Compound; Symmetry; System; Functional; Remark; Result; observed
WPdNi2Ge2; #99; +1.12% shear strain between [110] and [001]; PBEsol; -; "density of electronic states g(E) within roughly 0.2 eV on either side of the Fermi level 0.770 states/eV per atom; strain energy per atom 0.270 meV atom⁻¹; shear stress 0.578 GPa"; -
NbCo4Ti5; #123; -; PBEsol; -; "density of electronic states g(E) within roughly 0.2 eV on either side of the Fermi level 1.042 states/eV per atom; spin polarization around the Fermi energy 4.85 %; highest spin magnetic moment among all atomic sites 0.754 μB"; -
1T-NbSe2; -; +2.4% uniaxial strain along [1-100]; LDA; -; "density of electronic states g(E) within roughly 0.2 eV on either side of the Fermi level 0.638 states/eV per atom; average band velocity magnitude at EF 4.260 10⁵ m/s"; -
Zr4P; #221; -; PBEsol; -; "density of electronic states g(E) within roughly 0.2 eV on either side of the Fermi level 1.111 states/eV per atom; arithmetic mean of the Voigt and Reuss shear moduli 53.27 GPa; polycrystalline Young's modulus (Hill) 138.1 GPa; C11 248.6 GPa; C12 45.25 GPa; C44 33.49 GPa"; -
B2 RhAl; Pm-3m; -2% biaxial strain in the (110) plane; HSEsol; -; "density of electronic states g(E) within roughly 0.2 eV on either side of the Fermi level 0.167 states/eV per atom; average band velocity magnitude at EF 8.282 10⁵ m/s"; -
FeCo6Sb; #123; -; LDA (VWN); -; "density of electronic states g(E) within roughly 0.2 eV on either side of the Fermi level 1.517 states/eV per atom; spin polarization around the Fermi energy -36.69 %; highest spin magnetic moment among all atomic sites 2.260 μB"; -
ordered Sn0.5Ge0.5; #186; -; r2SCAN; -; "density of electronic states g(E) within roughly 0.2 eV on either side of the Fermi level 0.018 states/eV per atom; arithmetic mean of the Voigt and Reuss shear moduli 36.04 GPa; polycrystalline Young's modulus (Hill) 88.69 GPa; E − E(P21) -110.5 meV atom⁻¹; Poisson's ratio (Voigt–Reuss–Hill average) 0.230; hardness (Vickers, empirical estimate) 5.442 GPa"; -
B2 FeAl; -; +1% uniaxial strain along [110]; MS0; doubtful: the cells may be in different spin or electronic states, so their differences needn't come from the stated change; "density of electronic states g(E) within roughly 0.2 eV on either side of the Fermi level 0.475 states/eV per atom; average band velocity magnitude at EF 3.956 10⁵ m/s; spin polarization around the Fermi energy -63.55 %; highest spin magnetic moment among all atomic sites 0.753 μB; strain energy per atom -48.73 meV atom⁻¹; uniaxial normal stress (compression negative) -7.973 GPa"; unstrained FeAl (Pm-3m): ordered moment 0 μB (for Fe)
GaSe; Fm-3m; -; MS-B86bl; -; "density of electronic states g(E) within roughly 0.2 eV on either side of the Fermi level 0.422 states/eV per atom; average band velocity magnitude at EF 9.700 10⁵ m/s"; -
ZrAl2; #180; on the lattice of ZrSi2; MS-B86bl; -; density of electronic states g(E) within roughly 0.2 eV on either side of the Fermi level 1.205 states/eV per atom; -
V5Zn2Al; #139; -; r2SCAN; -; density of electronic states g(E) within roughly 0.2 eV on either side of the Fermi level 0.796 states/eV per atom; -
InRuNi2C; #123; -; r2SCAN; -; "density of electronic states g(E) within roughly 0.2 eV on either side of the Fermi level 0.470 states/eV per atom; arithmetic mean of the Voigt and Reuss shear moduli 88.70 GPa; polycrystalline Young's modulus (Hill) 234.8 GPa; C11 320.4 GPa; C12 184.2 GPa; C13 130.3 GPa"; -
Mg2Hg2ZnTe5; R3m; -; LDA; -; density of electronic states g(E) within roughly 0.2 eV on either side of the Fermi level 0.430 states/eV per atom; -
Cu2Ag7; #162; at 12 GPa; HSE06; -; density of electronic states g(E) within roughly 0.2 eV on either side of the Fermi level 0.192 states/eV per atom; -
ZrAu6Al; P4/mmm; -; r²SCAN+SOC; -; density of electronic states g(E) within roughly 0.2 eV on either side of the Fermi level 0.552 states/eV per atom; -
AlNb3; #71; -; LAK; -; "density of electronic states g(E) within roughly 0.2 eV on either side of the Fermi level 0.867 states/eV per atom; average band velocity magnitude at EF 3.583 10⁵ m/s"; -
Pt2Pd3Cu; #123; -; r²SCAN+D3(BJ)-ATM; -; density of electronic states g(E) within roughly 0.2 eV on either side of the Fermi level 1.416 states/eV per atom; -
Co3Ge; #194; -; MS-PBEl; -; "density of electronic states g(E) within roughly 0.2 eV on either side of the Fermi level 0.662 states/eV per atom; spin polarization around the Fermi energy -29.58 %; highest spin magnetic moment among all atomic sites 1.396 μB"; -
Ni2Te3; #148; -; HSE06; -; density of electronic states g(E) within roughly 0.2 eV on either side of the Fermi level 0.434 states/eV per atom; -
B19 VPt; -; at 5 GPa; WC; -; "density of electronic states g(E) within roughly 0.2 eV on either side of the Fermi level 0.963 states/eV per atom; average band velocity magnitude at EF 3.200 10⁵ m/s"; -
AlB2-type TaB2; #191; +3.6% uniaxial strain along [11-20]; LDA; -; "density of electronic states g(E) within roughly 0.2 eV on either side of the Fermi level 0.332 states/eV per atom; average band velocity magnitude at EF 8.584 10⁵ m/s"; -
Sr2Zn4Ga3Sn; #115; at 6 GPa; LDA; -; density of electronic states g(E) within roughly 0.2 eV on either side of the Fermi level 0.322 states/eV per atom; -
Sc3Sn; #221; on the lattice of Ti3Sn; WC; -; "density of electronic states g(E) within roughly 0.2 eV on either side of the Fermi level 1.479 states/eV per atom; average band velocity magnitude at EF 2.175 10⁵ m/s"; -
Ti2Fe3Al; #123; -; PBEsol+SOC; -; density of electronic states g(E) within roughly 0.2 eV on either side of the Fermi level 0.949 states/eV per atom; -
Nb4Ta3Mo2; #164; -; PBEsol; doubtful; density of electronic states g(E) within roughly 0.2 eV on either side of the Fermi level 0.982 states/eV per atom; -
Ti2Cu3Ru; #65; -; r2SCAN; -; "density of electronic states g(E) within roughly 0.2 eV on either side of the Fermi level 0.824 states/eV per atom; arithmetic mean of the Voigt and Reuss shear moduli 55.76 GPa; polycrystalline Young's modulus (Hill) 150.4 GPa; Poisson's ratio (Voigt–Reuss–Hill average) 0.348; longitudinal sound speed in the polycrystalline material 5.465 km/s; speed of sound (shear waves, polycrystal) 2.637 km/s"; -
CeIrCoSi2; #119; -; LDA; -; density of electronic states g(E) within roughly 0.2 eV on either side of the Fermi level 1.124 states/eV per atom; -
Sc5RhPt4; #123; -; PBEsol; -; density of electronic states g(E) within roughly 0.2 eV on either side of the Fermi level 0.567 states/eV per atom; -
VCo2Sn; Fm-3m; -; PBEsol+SOC; -; "density of electronic states g(E) within roughly 0.2 eV on either side of the Fermi level 1.200 states/eV per atom; highest spin magnetic moment among all atomic sites 1.012 μB; maximum magnitude of the site-projected orbital moment 0.034 μB"; -
Hf2CoCu3Al2; #156; -0.8% uniaxial strain along [11-20]; r²SCAN+rVV10; -; "density of electronic states g(E) within roughly 0.2 eV on either side of the Fermi level 0.478 states/eV per atom; strain energy per atom 0.636 meV atom⁻¹; uniaxial normal stress (compression negative) -1.759 GPa"; -
ordered CaTe0.5Se0.5S; #25; -; optB88-vdW; -; density of electronic states g(E) within roughly 0.2 eV on either side of the Fermi level 0.370 states/eV per atom; -
Zr3CrAl2C2; #156; -; HSE06; -; "density of electronic states g(E) within roughly 0.2 eV on either side of the Fermi level 0.232 states/eV per atom; spin polarization around the Fermi energy -7.99 %; highest spin magnetic moment among all atomic sites 2.534 μB"; -